We ran DFT-HSE06 on ordered Ga<sub>0.25</sub>Al<sub>0.75</sub>P (Pmm2, #25) and found that its calculated electronic band gap is 2.3 eV.
When Co<sub>3</sub>Ni<sub>2</sub> (P4/mmm, #123) ((110) in-plane biaxial strain of +2.25%, no out-of-plane cell relaxation) is calculated with HSE03, the calculated electronic band gap is 0.0 eV.
Experimentally, Xe (Fm-3m) has a band gap of 9.3 eV (exciton series limit in absorption and reflection). When Xe (xenon) (Im-3m, #229) is calculated with HISS+SOC, the calculated electronic band gap is 7.4 eV.
When La<sub>2</sub>Cd<sub>2</sub>Ge (Cmcm, #63) is calculated with DFT-r2SCAN, the calculated electronic band gap is 0.0 eV.
We ran DFT (LDA) on BaSr<sub>2</sub>MgSb<sub>2</sub>O (I4mm, #107) and found that its calculated electronic band gap is 0.7 eV.
We ran optPBE-vdW on VS (vanadium monosulfide) (Pnma, #62) and found that its calculated electronic band gap is 0.0 eV.
We ran DFT-HSE06 on LaAu<sub>4</sub>Ga<sub>3</sub> (P4/mmm, #123) and found that its calculated electronic band gap is 0.0 eV.
We ran DFT-HSE06 on SbInF<sub>6</sub> (R-3, #148) ((0001) plane strained biaxially by -1.5%) (remark: doubtful: it relaxed to a cell whose proportions differ from the given one's by over 8%) and found that its calculated electronic band gap is 4.2 eV.
We ran HISS on CrAl (Fd-3m, #227) ((110) plane strained biaxially by +3%) and found that its calculated electronic band gap is 0.1 eV.
When InMnGaCl<sub>6</sub> (P312, #149) (FM state) is calculated with DFT-PBEsol, the calculated electronic band gap is 1.2 eV.
We ran DFT-HSE06 on CaCu<sub>2</sub>O<sub>3</sub> (Pmmn, #59) and found that its calculated electronic band gap is 0.0 eV.
We ran HSE06+D3(BJ) on SnV2S5Te (P3m1) (+1% biaxial strain in the (0001) plane) and found that its calculated electronic band gap is 0.0 eV.
When γ-TiCu (P4/nmm, #129) is calculated with DFT (LDA), the calculated electronic band gap is 0.0 eV.
We ran ωB97X on K<sub>4</sub>CuAgSbBi (Cm, #8) ([001] axis strained uniaxially by +1%) and found that its calculated electronic band gap is 5.3 eV.
When In<sub>3</sub>Se<sub>2</sub>S (P3m1, #156) (at 1.5 gigapascals) is calculated with r2SCAN+D3(BJ), the calculated electronic band gap is 1.0 eV.
When ZnHfO3 (R-3) (on the lattice of ZnTiO3) is calculated with DFT-PBEsol, the calculated electronic band gap is 4.3 eV.